r²SCAN run on BaCaBeSb2 in Cmc21, +1.6% biaxial strain in the (100) plane finished: calculated smallest direct gap = 0.756 eV
GGA-PBEsol run on monoclinic ScSbSe3 in P2_1/m finished: bulk modulus = 27 GPa
r²SCAN run on Co2NiAl in P4/mmm, at 12 GPa finished: lowest optical phonon at the zone centre (negative if imaginary) = 202.8 cm⁻¹
optB88-vdW run on Sb2S3 in Pmn21 (remark: without LO-TO splitting) finished: top optical phonon = 300 cm-1
r²SCAN+rVV10 run on tetragonal SrRhCoAs2 in I-4m2 finished: density of states within about 0.4 eV of the Fermi level = 0.691 states/eV per atom
GGA-PBEsol run on CsRbNaIrCl6 in F-43m finished: energy of formation = -1.44 eV/atom
SevenNet-l3i5 (machine-learned potential) run on Nb2Ru3Al in Cmmm (remark: doubtful: it relaxed to a cell whose proportions differ from the given one's by over 8%; without LO-TO splitting) finished: top optical phonon = 285 cm-1
PET-OMat-S (machine-learned potential) run on tetragonal SnSi11 in P-4m2 (remark: without LO-TO splitting) finished: top optical phonon = 493 cm-1
Stillinger-Weber (force field) run on orthorhombic CdZnHg2STe3 in Amm2, -2.4% biaxial strain parallel to (001), zero out-of-plane strain finished: lowest optical phonon at the zone centre (negative if imaginary) = 44.81 cm⁻¹
rSCAN run on cubic ZnYScAl in F-43m finished: volume = 21.0 Å³/atom
HSE06 run on Li3SbTe4 in I-42m finished: calculated band gap = 1.54 eV
r²SCAN run on tetragonal TaPd2 in I4/mmm finished: volume = 15.8 Å³/atom; vs lab value: TaPd2 (Immm): volume = 15.36 Å³/atom (diffraction)
N12 run on CdGa2S4 in P-42m finished: volume = 22.2 Å³/atom; vs lab value: CdGa2S4 (I-4): volume = 22.37 Å³/atom (diffraction)
PET-MAD-S 1.6 (machine-learned potential) run on trigonal In6N3PAs2 in P31m, at 2 GPa finished: volume = 20.6 Å³/atom
r²SCAN run on rhombohedral Ba2CuO2Br in R-3m finished: volume = 26.1 Å³/atom; vs lab value: volume = 25.94 Å³/atom (diffraction)
MACE-MPA-0 (machine-learned potential) run on rhombohedral NaSnAs in R3m (remark: without LO-TO splitting) finished: top optical phonon = 187 cm-1